DFT results

| formula | space group | case | method | remark | result | observed |
|---|---|---|---|---|---|---|
| (11-20) ordered TlCl0.5Br0.5 surface | R-3m | 6.8 Å thick | vdW-DF-C09 | - | ionization energy 5.1 eV | - |
| Al5InN6 | Cm | O atom occupying a N lattice site (site 1 of 6), site fraction 1/18 | r²SCAN | - | a 11.72 angstrom; b-axis lattice constant 3.168 angstrom; lattice constant c 7.551 angstrom; average of the 4 shortest interatomic distances from the doping site 2.025 angstrom; volumetric strain based on volume per atom 1.017 % | - |
| (100) Al3B2P5 surface | Imm2 | 5.4 Å thick | GGA-PBEsol | - | electron affinity 5.2 eV | - |
| In6SSe5 | Cm | - | MACE-MPA-0+D3(BJ) (machine-learned potential) | - | lowest zone-center optical phonon frequency (negative if imaginary) 44.54 cm-1 | - |
| TiPt3SSe7 | Pm | neutral S-on-Pt antisite (next to 2 S and 4 Se), 24-atom cell, from the pure elements | LDA | doubtful: it includes the strain energy of another functional's geometry | energy of formation 1.8 eV | - |
| PtSi2Ti | Pmn21 | - | GGA-PBE | - | mean density of states in a window of roughly ±0.2 eV centred on EF 0.426 states/eV per atom | - |
| ordered NbAs0.25P0.75 | C2 | Hf atom occupying a Nb lattice site (site 2 of 3), with 25% hafnium | GGA-PBE | - | mean density of states in a window of roughly ±0.4 eV centred on EF 0.455 states/eV per atom | - |
| (100) CoFe2 surface | Fmmm | 7.0 Å thick | LDA | - | mean density of states in a window of roughly ±0.2 eV centred on EF 1.111 states/eV per atom; spin polarisation near the Fermi level -58.45 %; highest spin magnetic moment among all atomic sites 2.993 μB | - |
| N6NbTa5 | Pm | neutral antisite Nb on the Ta sublattice (site 5 of 5), relative to the pure elements, supercell of 24 atoms | r²SCAN | - | energy of formation 0.0 eV | - |
| In6S2Se3Te | - | P atom occupying a S lattice site in a sheet, site fraction 1/6 | r2SCAN+D3(BJ) | doubtful | electron affinity 5.7 eV | - |
| CrGe2SSe2 | Immm | - | WC | - | mean density of states in a window of roughly ±0.4 eV centred on EF 0.294 states/eV per atom; spin polarisation near the Fermi level 95.08 %; highest spin magnetic moment among all atomic sites 3.551 μB | - |
| (11-20) AlSSeTl surface | R3m | 7.3 Å thick | GGA-PBE | - | ionization energy 5.5 eV | - |
| (010) Al2As3In2P surface | Cm | 4.1 Å thick | PET-MAD-S 1.6 (machine-learned potential) | - | γ_surf 0.6 J/m^2 | - |
| I3P | R-3 | - | PBE0 | - | calculated energy gap 3.3 eV | - |
| 2H-MoSe2 | P63/mmc | neutral Se-on-Mo antisite, 24-atom cell | PBE+D3(BJ) | - | average outward breathing displacement of the defect's nearest neighbours 0.096 angstrom; largest displacement of a host atom 0.166 angstrom | - |
| Al2Ru | P-3m1 | - | PET-OMat-S (machine-learned potential) | - | V/N 15 A^3/atom | - |
| Co2MnPd | P4mm | - | revPBE | - | mean density of states in a window of roughly ±0.2 eV centred on EF 0.695 states/eV per atom; average vF 3.136 10⁵ m/s; spin polarisation near the Fermi level -48.16 %; highest spin magnetic moment among all atomic sites 3.411 μB | - |
| (001) scheelite-type O4PbW surface | - | 14.9 Å thick | GGA-PBEsol | - | ionization energy 7.1 eV | - |
| (110) AsNiSi surface | F-43m | 3.9 Å thick | r²SCAN | doubtful: it includes the strain energy of another functional's geometry | γ_surf 0.7 J/m^2 | - |
| AlBN2 | - | slab cut parallel to the (11-20) plane, ~7 Å thick, outermost N replaced by Sb | HSE06@PBE | - | calculated smallest direct gap 2.291 eV | - |
| (110) β-O7Si2Y2 surface | C2/m | 5.4 Å thick | HSE06@PBE | - | electron affinity 2.1 eV | - |
| HfO12Pb4Ti2Zr | I4mm | - | LDA+U | - | calculated energy gap 2.1 eV | - |
| CdO3Pd | Cc | - | GGA-PBEsol | - | a 3.448 angstrom; b-axis lattice constant 14.20 angstrom; lattice constant c 5.363 angstrom; crystallographic density Dx 6.764 g/cc; average nearest-neighbor distance 1.964 angstrom; β angle of the conventional unit cell 93.62 ° | - |
| Al2BN3 | Cmc21 | (100) surface, 8.9 Å film | GGA-PBE | - | ionization energy 4.9 eV | - |
| TiO2-II | Pbcn | (001) surface, 9.8 Å film | PBEsol+U | doubtful: it includes the strain energy of another functional's geometry | γ_surf 1.3 J/m^2 | TiO2 (rutile, P42/mnm): mean surface energy 2.2 J/m² (anhydrous surface) |
| Fe2PtNi | Pmmm | (110) surface, 4.2 Å film | GGA-PBEsol | - | mean density of states in a window of roughly ±0.2 eV centred on EF 1.075 states/eV per atom; spin polarisation near the Fermi level -60.48 %; highest spin magnetic moment among all atomic sites 2.793 μB | - |
| Ba2PdO3 | Immm | (010) surface, 4.1 Å film | PET-OMat-S (machine-learned potential) | - | γ_surf 0.6 J/m^2 | - |
| FeNiSi2 | P21 | - | PET-OMat-S (machine-learned potential) | - | bulk elastic modulus 206 GPa | - |
| (11-20) CuInSe2 surface | R3m | 8.2 Å thick | LDA | - | ionization energy 5.1 eV | CuInSe2 (I-42d): ionisation energy 5.65 eV (single crystal, (011) face, photoelectron spectroscopy) |
| Li2O | Fm-3m | (111) surface, 21.4 Å film | rigid-ion Morse (force field) | - | γ_surf 0.7 J/m^2 | - |
| Mg3Zn2O5 | I4/mmm | - | GGA-PBE | - | calculated energy gap 2.1 eV | - |
| stishovite (O2Si) | - | (100) slab, 6.4 Å thick | r²SCAN | - | calculated smallest direct gap 5.615 eV | bulk O2Si (P42/mnm): optical gap 8.75 eV (single crystal, 290 K, optical absorption threshold) |